DFT (PBEsol) gives CuV2S4 [Fd-3m] (-3% biaxial strain in the (110) plane, other dimensions held) (remark: doubtful) a net moment of 0.02 μB/atom.
DFT (PBEsol) predicts that ilmenite-type lithium metaarsenate (-1.6% biaxial strain in the (0001) plane) (remark: without LO-TO splitting) has a top optical phonon of 729 cm-1.
DFT (PBEsol) predicts that Ni2La3B2N3 [No. 139] (-2.4% biaxial strain in the (001) plane) has a density of states within about 0.2 eV of the Fermi level of 0.445 states/eV per atom, an energy relative to the unstrained cell of 13.04 meV/atom and a mean in-plane stress, positive in tension of -6.219 GPa.
SevenNet-0+D3(BJ) (machine-learned potential) predicts that SnZnO2 [No. 74] has a lowest optical phonon at the zone centre (negative if imaginary) of 42.97 cm⁻¹.
TASK predicts that MoWSe2Te2 [No. 187] (-2% uniaxial strain along [11-20]) has a calculated band gap of 0.64 eV.
DFT (PBEsol) predicts that Mg4As2Te [No. 187] has an elastic constant C44 of -4.87 GPa.
DFT-LDA predicts that Cu2O3 [Pn-3m] (remark: without LO-TO splitting) has a top optical phonon of 613 cm-1.
r2SCAN meta-GGA gives Pt2Pd2GeSi3 [Pm] (at 5 GPa) a longest distance from Pt to its first shell of neighbours of 2.955 Å and a change in volume of -2.764 %.
TPSS predicts that Cs2TiCl3Br3 [R3m] has a calculated band gap of 1.85 eV.
RPBE predicts that InRu6La2Si3 [No. 25] (-1.5% uniaxial strain along [001]) has a density of states within about 0.4 eV of the Fermi level of 0.817 states/eV per atom.
DFT-LDA gives A15 V3As [No. 223] a lowest optical phonon at the zone centre (negative if imaginary) of 158.0 cm⁻¹.
DFT (PBE) gives YMn2Ge2C [P4/mmm] (+0.75% shear strain between [100] and [001]) a net moment of 0.23 μB/atom.
LAK predicts that a 2D form of Bi2SrO4 (+1.5% biaxial strain in its plane) has an ionization energy of 4.91 eV.
Experimentally, unstrained GaAs (zinc blende, F-43m) has an electron mass of 0.067 m_e (literature value). DFT (PBEsol) predicts that gallium arsenide (+3% shear strain between [110] and [001]) has a mean electron mass of 0.03 m_e.
r2SCAN meta-GGA gives In3Te4 [No. 227] (remark: without LO-TO splitting) a top optical phonon of 146 cm-1.
Experiment gives InP (zinc blende (B3), F-43m) a highest zone-centre phonon of 306.9 cm⁻¹ (confocal micro-Raman). DFT (PBE) gives wurtzite InP [P63mc] (remark: without LO-TO splitting) a top optical phonon of 314 cm-1.